{"compound": "W3Mo", "space_group": "P2/m", "method": "revTPSS", "mean atomic volume [Å^3/atom]": 16}
{"compound": "orthorhombic Ag₃Cu₃Sn₂", "space_group": "Amm2", "system": "+0.8% biaxial strain in the (001) plane", "method": "DFT-PBEsol", "mean atomic volume [Å^3/atom]": 16}
{"compound": "tetragonal TiZr₂O₆", "space_group": "I4/mmm", "method": "DFT-PBE", "mean atomic volume [Å^3/atom]": 11}
{"compound": "trigonal HfVCrN₃", "space_group": "P3m1", "system": "at 4.5 GPa", "method": "DFT-PBE", "remark": "doubtful: the cell's symmetry or starting geometry may have kept it from a lower structure", "mean atomic volume [Å^3/atom]": 10}
{"compound": "Sr2GeMnO6", "space_group": "P-3m1", "system": "at 1.5 GPa", "method": "DFT-PBEsol", "remark": "not the ground state", "mean atomic volume [Å^3/atom]": 12}
{"compound": "paraelectric LiNbO₃", "system": "at 2.5 GPa", "method": "DFT-PBEsol", "mean atomic volume [Å^3/atom]": 10, "experiment": "LiNbO3 (R-3c) at ambient pressure: volume 10.29 Å³/atom (diffraction)"}
{"compound": "hexagonal NbMoS₂Se₂", "space_group": "P6̄m2", "method": "GFN1-xTB (tight binding)", "mean atomic volume [Å^3/atom]": 18}
{"compound": "rhombohedral BaSr₂V₂O₈", "space_group": "R3̄m", "method": "PBE+U", "mean atomic volume [Å^3/atom]": 15}
{"compound": "rhombohedral TiAl", "space_group": "R3̄m", "method": "MACE-MPA-0 (machine-learned potential)", "mean atomic volume [Å^3/atom]": 17}
{"compound": "trigonal Au₂PbSnO₄", "space_group": "P3̄m1", "method": "DFT (LDA)", "mean atomic volume [Å^3/atom]": 16}
{"compound": "rhombohedral Ti₈C₅", "space_group": "R3̄m", "method": "revPBE", "mean atomic volume [Å^3/atom]": 13}
{"compound": "GaAlP2", "space_group": "P-4m2", "method": "DFT-r2SCAN", "mean atomic volume [Å^3/atom]": 21}
{"compound": "defect chalcopyrite CdGa₂S₄", "method": "DFT-r2SCAN", "mean atomic volume [Å^3/atom]": 23, "experiment": "volume 22.37 Å³/atom (diffraction)"}
{"compound": "rhombohedral AlCdInO₄", "space_group": "R3m", "system": "at 7.5 GPa", "method": "PET-OMat-S (machine-learned potential)", "mean atomic volume [Å^3/atom]": 12}
{"compound": "trigonal Mg₃Si₂GeN₆", "space_group": "P31m", "method": "DFT-r2SCAN", "mean atomic volume [Å^3/atom]": 11}
{"compound": "cubic AgCu₂In", "space_group": "F4̄3m", "system": "at 6 GPa", "method": "DFT (LDA)", "mean atomic volume [Å^3/atom]": 14}
{"compound": "AgAlSSe", "space_group": "R3m", "system": "+1.5% biaxial strain in the (0001) plane", "method": "r2SCAN+D3(BJ)", "mean atomic volume [Å^3/atom]": 23}
{"compound": "triclinic AlTaO₄", "space_group": "P1̄", "system": "P-1 order with 71% unlike pairs", "method": "DFT-PBE", "mean atomic volume [Å^3/atom]": 12, "experiment": "AlTaO4 (C2/m): volume 11.73 Å³/atom (diffraction)"}
{"compound": "half-Heusler TiPtSn", "system": "+1.5% biaxial strain in the (001) plane", "method": "CHGNet 0.3.0 (machine-learned potential)", "mean atomic volume [Å^3/atom]": 20, "experiment": "unstrained TiPtSn (F-43m): volume 19.48 Å³/atom (diffraction)"}
{"compound": "rhombohedral Bi₂STe₂", "space_group": "R3m", "system": "at 3 GPa", "method": "PBE+D3(BJ)", "mean atomic volume [Å^3/atom]": 29, "experiment": "Bi2STe2 (R-3m) at ambient pressure: volume 32.29 Å³/atom (diffraction)"}
{"compound": "monoclinic Sn₄GeSi₇", "space_group": "Cm", "system": "-2% uniaxial strain along [010]", "method": "DFT-r2SCAN", "mean atomic volume [Å^3/atom]": 25}
{"compound": "trigonal Ag₅HgSbO₆", "space_group": "P3̄1c", "method": "DFT-PBE", "mean atomic volume [Å^3/atom]": 15}
{"compound": "BaAl2B2O7", "space_group": "R32", "system": "+3% biaxial strain in the (0001) plane", "method": "DFT-r2SCAN", "mean atomic volume [Å^3/atom]": 15}
{"compound": "cubic Fe₄Co₃Pd", "space_group": "Im3̄m", "method": "MACE-MPA-0 (machine-learned potential)", "mean atomic volume [Å^3/atom]": 12}
{"compound": "MgSiAs2", "space_group": "P3m1", "method": "DFT (LDA)", "mean atomic volume [Å^3/atom]": 23}
{"compound": "CsPbIBr2", "space_group": "P4/mmm", "method": "AM05", "mean atomic volume [Å^3/atom]": 45}
{"compound": "cubic Fe", "space_group": "Fm3̄m", "method": "PET-OMat-S (machine-learned potential)", "mean atomic volume [Å^3/atom]": 10, "experiment": "volume 11.58 Å³/atom (diffraction)"}
{"compound": "monoclinic Na₂CoAlO₄", "space_group": "C2/m", "system": "-1.6% uniaxial strain along [001]", "method": "DFT-PBEsol", "mean atomic volume [Å^3/atom]": 9}
{"compound": "tetragonal BaSrTi₂O₆", "space_group": "P4/mmm", "system": "-0.8% uniaxial strain along [110]", "method": "DFT-PBEsol", "mean atomic volume [Å^3/atom]": 12}
{"compound": "rock-salt ScS", "method": "DFT (LDA)", "mean atomic volume [Å^3/atom]": 17, "experiment": "volume 17.23 Å³/atom (diffraction)"}
{"compound": "monoclinic NbVO₅", "space_group": "Cm", "method": "PET-MAD-S 1.6 (machine-learned potential)", "mean atomic volume [Å^3/atom]": 13}
{"compound": "rhombohedral InAlAsBi", "space_group": "R3m", "method": "SCAN", "mean atomic volume [Å^3/atom]": 30}